Simulation summary

crystal & space group & system & method & remark & result & experiment \\
\hline
CuAu-ordered InGaP2 & P-4m2 & on the lattice of InAlP2 & PBEsol+D3(BJ) & - & conduction-band effective mass 0.07 m_e & InGaP2 (alloy, F-43m): electron mass = 0.092 m_e (film, optically detected cyclotron resonance) \\
Ni2SO & P4/mmm & - & PBE & doubtful & calculated electronic band gap 0.0 eV & - \\
vacancy-ordered double perovskite K2SnCl6 & Fm-3m & - & PET-OMAD-S (machine-learned potential) & - & ΔEf -1.5 eV/atom & formation enthalpy = -1518 kJ/mol (single crystal, 298 K) \\
HfMo2N3 & Cm & - & r2SCAN & - & ΔEf -0.9 eV/atom & - \\
orthorhombic WMo3S8 & Pmm2 & +0.8% biaxial strain in the (001) plane & PBE+D3(BJ) & - & longest Mo bond length in the first coordination shell 2.406 Å; (001) out-of-plane strain -0.219 % & - \\
orthorhombic Hf3ZrO8 & Amm2 & - & BLYP & - & cell volume per atom 12 Å^3/atom & - \\
orthorhombic HfNb2TiO8 & Cmm2 & +1.5% biaxial strain in the (010) plane & MACE-MPA-0 (machine-learned potential) & - & cell volume per atom 12 Å^3/atom & - \\
InAlO3 & R32 & -2% biaxial strain in the (10-10) plane & SevenNet-l3i5+D3(BJ) (machine-learned potential) & - & cell volume per atom 10 Å^3/atom & - \\